First-principles data

formula & space group & system & measured & functional & remark & result \\
\hline
In$_{3}$AsSb$_{2}$ & P1 & - & - & PBEsol & - & unit-cell parameter a 4.333 Å; b 4.333 Å; cell length c 8.443 Å \\
ScZrCoGe$_{2}$ & C2/m & Ti$_{Sc}$ center, 25% Ti & - & r2SCAN & - & unit-cell parameter a 9.982 Å; b 3.936 Å; cell length c 9.498 Å; average of the 12 shortest interatomic distances from the doping site 2.870 Å; ΔV/V (per-atom volumes) -1.554 % \\
CaNi$_{4}$Si$_{6}$ & I-42m & Sb$_{Si}$ center (8-fold site), 1 in 18 & - & r2SCAN & - & unit-cell parameter a 6.137 Å; cell length c 8.408 Å; average of the 8 shortest interatomic distances from the doping site 2.689 Å; ΔV/V (per-atom volumes) 2.597 % \\
paramontroseite VO2 & Pnma & - & a = 9.39, b = 2.93, c = 4.89 Å (diffraction, on the paper's own axes), density 4 g/cm³ (paramontroseite, orthorhombic) & r2SCAN & - & unit-cell parameter a 9.284 Å; b 2.835 Å; cell length c 4.808 Å; crystal density 4.354 g cm⁻³; nearest-neighbor distance averaged over all atoms 1.845 Å; average nearest-neighbor distance around V (CN = 6) 1.929 Å \\
CaMgSi2P4 & I-4 & - & - & PBEsol & - & unit-cell parameter a 6.311 Å; cell length c 8.246 Å; crystal density 2.472 g cm⁻³; nearest-neighbor distance averaged over all atoms 2.348 Å; shortest interatomic distance d$_{min}$ 2.216 Å \\
LiCrGe$_{2}$O$_{6}$ & C2/c & - & - & HSE06 & - & unit-cell parameter a 10.13 Å; b 8.609 Å; cell length c 5.498 Å; crystal density 4.465 g cm⁻³; nearest-neighbor distance averaged over all atoms 1.787 Å; lattice angle β of the conventional cell 111.3 deg \\
Co$_{2}$AgCu$_{3}$ & P3m1 & Ni$_{Cu}$ center (next to 3 Ag and 9 Cu), 16.7% Ni & - & r2SCAN & - & unit-cell parameter a 2.587 Å; cell length c 12.64 Å; average of the 12 shortest interatomic distances from the doping site 2.597 Å; ΔV/V (per-atom volumes) -0.754 % \\
CdZn$_{4}$Te$_{5}$ & Cm & - & - & r2SCAN & - & unit-cell parameter a 14.54 Å; b 4.376 Å; cell length c 10.75 Å \\
tetragonal SrTiO3 & I4/mcm & Mn substituting for Ti, 1 in 8 & - & r2SCAN & - & unit-cell parameter a 5.500 Å; cell length c 7.795 Å; average of the 6 shortest interatomic distances from the doping site 1.911 Å; ΔV/V (per-atom volumes) -1.065 % \\
β-Ga$_{2}$O$_{3}$ & - & Ni$_{Ga}$ center (6-fold site), 8.33% Ni & - & r2SCAN & - & unit-cell parameter a 12.13 Å; b 3.046 Å; cell length c 5.821 Å; average of the 6 shortest interatomic distances from the doping site 1.975 Å; ΔV/V (per-atom volumes) -0.664 % \\
Sc$_{3}$Rh$_{2}$In$_{3}$ & P-62m & - & - & r2SCAN & - & unit-cell parameter a 7.452 Å; cell length c 3.276 Å \\
LiFeAl$_{2}$O$_{6}$ & C2/m & Ru$_{Fe}$ center, 1 in 5 & - & HSE06 & not the ground state & unit-cell parameter a 4.856 Å; b 8.434 Å; cell length c 5.438 Å; average of the 6 shortest interatomic distances from the doping site 1.933 Å; ΔV/V (per-atom volumes) 1.727 % \\
VW & Imma & - & - & r2SCAN & - & unit-cell parameter a 3.084 Å; b 4.306 Å; cell length c 8.768 Å; crystal density 13.39 g cm⁻³; nearest-neighbor distance averaged over all atoms 2.648 Å; shortest interatomic distance d$_{min}$ 2.648 Å \\
Ba$_{2}$ScAsO$_{6}$ & Fm-3m & - & - & r2SCAN & - & unit-cell parameter a 8.005 Å \\
MnPd$_{12}$Sb$_{3}$ & P4/mmm & - & - & PBEsol & - & unit-cell parameter a 3.965 Å; cell length c 15.77 Å \\
WMo$_{3}$S$_{2}$Te$_{6}$ & Imm2 & - & - & r2SCAN+rVV10 & - & unit-cell parameter a 3.440 Å; b 28.25 Å; cell length c 5.934 Å \\
SrV$_{2}$P$_{4}$O$_{14}$ & P-1 & Cl$_{O}$ center (site 5 of 7), 1 in 28 & - & r2SCAN & - & unit-cell parameter a 4.909 Å; b 7.217 Å; cell length c 7.908 Å; average distance from the impurity site to its closest neighbour 2.017 Å; ΔV/V (per-atom volumes) 3.142 % \\
ScGaNb2O8 & P-1 & - & - & r2SCAN & - & unit-cell parameter a 4.724 Å; b 5.640 Å; cell length c 10.05 Å; crystal density 5.314 g cm⁻³; nearest-neighbor distance averaged over all atoms 1.931 Å; average nearest-neighbor distance around Sc (CN = 6) 2.113 Å \\
rocksalt UAs & - & - & a = 5.789 Å (NaCl type, X-ray diffraction) & PBEsol & - & unit-cell parameter a 5.687 Å \\
ZrGeO4 & C2/c & Sc substituting for Zr, 1 in 4 & - & r2SCAN & - & unit-cell parameter a 6.897 Å; b 10.61 Å; cell length c 4.878 Å; average of the 8 shortest interatomic distances from the doping site 2.230 Å; ΔV/V (per-atom volumes) 0.108 % \\
Mn & I-43m & - & a = 8.931 Å (α) & r2SCAN & doubtful & unit-cell parameter a 9.401 Å \\
Ba$_{2}$GeBi$_{2}$ & C2/m & - & - & r2SCAN & - & unit-cell parameter a 13.07 Å; b 4.640 Å; cell length c 13.31 Å; crystal density 6.774 g cm⁻³; nearest-neighbor distance averaged over all atoms 3.052 Å; lattice angle β of the conventional cell 111.6 deg \\
VOCl & Pmmn & - & a = 3.77, b = 3.297, c = 7.907 Å (orthorhombic Pmmn, paramagnetic, 150 K, neutron powder diffraction, on the paper's own axes), density 3.44 g/cm³ (FeOCl type, 293 K, pycnometry) & r2SCAN+D3(BJ) & - & unit-cell parameter a 3.321 Å; b 3.750 Å; cell length c 7.855 Å; crystal density 3.477 g cm⁻³; nearest-neighbor distance averaged over all atoms 2.097 Å; average spacing between neighboring layers 7.855 Å \\
ZnPbF6 & R-3 & - & a = 5.21, c = 14.15 Å (LiSbF6 type, 298 K) & r2SCAN & - & unit-cell parameter a 5.172 Å; cell length c 14.32 Å \\
Ir$_{8}$Pt & I4/mmm & - & - & r2SCAN & - & unit-cell parameter a 8.182 Å; cell length c 3.851 Å; crystal density 22.32 g cm⁻³; nearest-neighbor distance averaged over all atoms 2.688 Å; shortest interatomic distance d$_{min}$ 2.675 Å \\
Fe3Pt & Pm-3n & - & - & r2SCAN & - & unit-cell parameter a 4.724 Å \\
CsK$_{2}$CdF$_{5}$ & Immm & - & - & r2SCAN & - & unit-cell parameter a 4.376 Å; b 6.415 Å; cell length c 12.51 Å; crystal density 3.956 g cm⁻³; nearest-neighbor distance averaged over all atoms 2.410 Å; average nearest-neighbor distance around K (CN = 7) 2.740 Å \\
SnSi$_{7}$Ge$_{8}$ & P-4m2 & Al$_{Si}$ center (site 3 of 4), 1 in 14 & - & r2SCAN & - & unit-cell parameter a 3.964 Å; cell length c 22.69 Å; average of the 4 shortest interatomic distances from the doping site 2.455 Å; ΔV/V (per-atom volumes) 0.666 % \\
SiSe2 & P21/c & - & - & HSE06+D3 & - & unit-cell parameter a 6.544 Å; b 17.11 Å; cell length c 6.238 Å; lattice angle β of the conventional cell 102.2 deg \\
Ta$_{6}$CrRu & I4/mmm & Mn$_{Ru}$ center, 1 in 4 & - & r2SCAN & - & unit-cell parameter a 4.481 Å; cell length c 13.16 Å; average of the 8 shortest interatomic distances from the doping site 2.688 Å; ΔV/V (per-atom volumes) -0.464 % \\
Fe3AuO & Cmcm & N substituting for O, 1 in 6 & - & r2SCAN & - & unit-cell parameter a 2.790 Å; b 10.22 Å; cell length c 8.734 Å; average of the 6 shortest interatomic distances from the doping site 2.021 Å; ΔV/V (per-atom volumes) -0.095 % \\
Sc$_{7}$CBr$_{12}$ & R3 & Se$_{Br}$ center (site 3 of 4), 1 in 24 & - & r2SCAN & - & unit-cell parameter a 13.73 Å; cell length c 9.275 Å; average of the 3 shortest interatomic distances from the doping site 2.656 Å; ΔV/V (per-atom volumes) -0.390 % \\